| Crystal | Symmetry | Case | Functional | Remark | Result | lab value |
|---|---|---|---|---|---|---|
| orthorhombic Li$_6$SbAs | Amm2 | - | rev-vdW-DF2 | doubtful: it includes the strain energy of another functional's geometry | E$_{mix}$ (ref. Li$_3$Sb and Li$_3$As, both P63/mmc) 10.57 meV atom⁻¹ | - |
| monoclinic HfZrSe$_3$Te | Pm | two-dimensional crystal, 2-layer | DFT (LDA) | - | energy of cleavage 0.31 J/m² | - |
| Y2BiSb3O8Br2 | I4mm | - | DFT (r2SCAN) | - | heat of formation -2.19 eV/atom | - |
| trigonal FeCoNi | P3m1 | - | DFT (PBEsol) | - | bulk modulus B$_0$ 198 GPa | FeCoNi (alloy, Fm-3m): bulk modulus 177 GPa (from single-crystal sound velocities) |
| Ti3CoPd2Ge3 | Amm2 | (010) surface, 17.2 Å film | DFT (r2SCAN) | - | specific surface energy 2.06 J/m² | - |
| orthorhombic PbSbO$_2$Cl (1 0 0) | Cmcm | slab thickness = 5.7 Å | hybrid DFT (HSE06) | - | computed E$_g$ (direct) 2.869 eV | - |
| wurtzite CdSe | P63mc | (10-10) surface, 7.4 Å film | DFT (PBE) | - | valence band maximum below the vacuum level 5.65 eV | CdSe (wurtzite, P63mc): ionisation energy 6.62 eV (photothreshold) |
| Sb2Se2Te | R-3m | sheet, 3 layers | PBE+D3(BJ) | - | valence band maximum below the vacuum level 5.02 eV | - |